| compound | space group | system | theory | remark | result | expt. |
|---|---|---|---|---|---|---|
| PtAl | - | (001) slab, about 7 Å thick | DFT (LDA) | - | work function 4.82 eV | - |
| beta-silicon carbide | - | (110)-oriented surface, 4.6 Å film, hydrogen-capped | PBE0@PBE | - | valence band maximum below the vacuum level 6.26 eV | - |
| GaAl₂Sb₃ | Imm2, orthorhombic | - | MACE-MPA-0 (machine-learned potential) | - | average volume per atom 29.9 A^3/atom | - |
| InCu3O2 | R-3m | - | PBE+D3 | doubtful: it includes the strain energy of another functional's geometry | E_form -0.38 eV per atom | - |
| TiSn4S10 | - | Cl substituting for S (site 1 of 5) in a sheet, 5% Cl | hybrid DFT (HSE06) | doubtful | cell spin magnetic moment 0.000 μB; largest local magnetic moment (spin contribution) 0.000 μB | - |
| TaWN2 | P3m1 | - | DFT-PBEsol | doubtful: it includes the strain energy of another functional's geometry | E_form -0.70 eV per atom | - |
| W₂MoReS₈ | - | 2D slab | DFT-PBEsol | - | E_form -0.78 eV per atom | - |
| cadmium(II) chloride | R3̄m, rhombohedral | 2D slab, 4 layers | HSE06@PBE | - | theoretical bandgap 4.88 eV | bulk CdCl2 (R-3m): band gap = 6.4 eV (single crystal, near-normal-incidence reflectance) |
| Al₄P₃As | R3m, rhombohedral | (112̄0)-oriented surface, 3.9 Å film | hybrid DFT (HSE06) | - | theoretical direct band gap 3.018 eV | - |
| MoWSSe3 | P3m1 | As substituting for Se (site 3 of 3), 1 in 12 | MACE-MPA-0+D3(BJ) (machine-learned potential) | - | ΔE_sub 1.19 eV | - |
| W₂MoVS₈ | P3m1, trigonal | - | DFT (LDA) | - | DOS near EF (about ±0.4 eV) 0.206 states/eV per atom; DOS spin polarization near EF -4.21 %; largest local magnetic moment (spin contribution) 0.165 μB | - |
| β-silicon nitride | - | substitutional Sb on the Si site (Sb_Si), 1 in 12 | r²SCAN+rVV10 | doubtful | cell spin magnetic moment 0.333 μB; largest local magnetic moment (spin contribution) 0.070 μB | - |
| Pb2SO5 | C2/m | In substituting for Pb (5-fold site), 12.5% In | mBJ | - | cell spin magnetic moment 1 μB; largest local magnetic moment (spin contribution) 0.572 μB | - |
| ZnPbNP | P3m1, trigonal | (112̄0)-oriented surface, 3.8 Å film | DFT-PBEsol | - | mean NN distance 2.063 Å; z_max − z_min of the slab's atomic positions 2.880 Å; shortest interatomic distance 1.925 Å | - |
| HfZrO4 | Pmmn | (100) surface, 5.4 Å film | DFT-PBE | - | theoretical direct band gap 2.611 eV | - |
| Ni₄InSb | P6̄m2, hexagonal | (112̄0)-oriented surface, 8.4 Å film | DFT (LDA) | - | work function 4.85 eV | - |